| Crystal | Space group | Case | Functional | Theoretical direct band gap [eV] | observed |
|---|---|---|---|---|---|
| Al2GaInO6 | Cm, #8 | (100) in-plane biaxial strain of +3%, no out-of-plane cell relaxation | DFT (PBE) | 2.205 | - |
| AlBN2 | P-6m2 | - | DFT (PBEsol) | 3.010 | - |
| scheelite-type CaMoO4 | I41/a | - | GW (G₀W₀@PBE) | 5.358 | band gap = 3.87 eV (powder, optical band gap) |
| rock-salt NaCl | Fm-3m | -1.5% uniaxial strain along [111] | PBEsol+D3 | 4.962 | unstrained NaCl (Fm-3m): band gap = 8.75 eV |
| tetragonal ZrOS | P4/nmm, #129 | (110) in-plane biaxial strain of -3.6%, no out-of-plane cell relaxation | hybrid DFT (HSE06) | 1.409 | - |
| AlSb | F-43m | - | GW (G₀W₀@LDA) | 2.002 | smallest direct gap = 2.2 eV (zincblende, 300 K) |
| TiO2 | P3221 | +0.75% biaxial strain in the (0001) plane | PBEsol0 | 5.853 | unstrained TiO2 (anatase, I41/amd): smallest direct gap = 3.5 eV |
| ordered Ga1.5Al0.5O3 | Cm, #8 | +1.5% shear, axes [100] and [010] | HSE06@PBE | 4.196 | Ga1.5Al0.5O3 (alloy, monoclinic beta, C2/m): band gap = 5.15 eV (film, XPS energy loss onset) |